Calculations on C15H10O2 (P-1) (at 0.5 GPa) with HSE06+D3(BJ) (remark: doubtful: the cell isn't fully relaxed) yield a theoretical band-gap energy of 2.47 eV.
Calculations on Pb2ZrSnO6 (P4mm) with r²SCAN yield a theoretical band-gap energy of 2.76 eV.
With HSE, we obtain for chalcopyrite AgGaS2 (I-42d) a theoretical band-gap energy of 2.27 eV. Experiment gives it a band gap of 2.65 eV.
With r²SCAN, we obtain for CdSnGe2P3As (P1) a theoretical band-gap energy of 0.00 eV.
With HSE, we obtain for Hg3Be5S7Se (P3m1) a theoretical band-gap energy of 1.33 eV.
Calculations on Hf3InP (Cmcm) (uniaxial strain ε = +1.6% along [010]) with HISS yield a theoretical band-gap energy of 0.00 eV.
With HISS, we obtain for InGaSe2 (Imma) a theoretical band-gap energy of 0.00 eV.
Calculations on TlAsH4 (C2) with HSE yield a theoretical band-gap energy of 0.95 eV.
With PBEsol+SOC, we obtain for LaInTeSe (R3m) a theoretical band-gap energy of 0.48 eV.
Calculations on BaSi2 (P4_332) (ε_biax = -0.75% in the (001) plane) with GGA-PBEsol yield a theoretical band-gap energy of 0.00 eV. Experimentally, unstrained BaSi2 (orthorhombic BaSi2 type, Pnma) has a band gap of 1.3 eV (300 K, indirect).
Calculations on Bi2RuFeO6 (P4/mmm) (at 20 GPa) with LDA yield a theoretical band-gap energy of 0.00 eV.
Calculations on CaTiN2 (I-42d) with LDA yield a theoretical band-gap energy of 2.53 eV.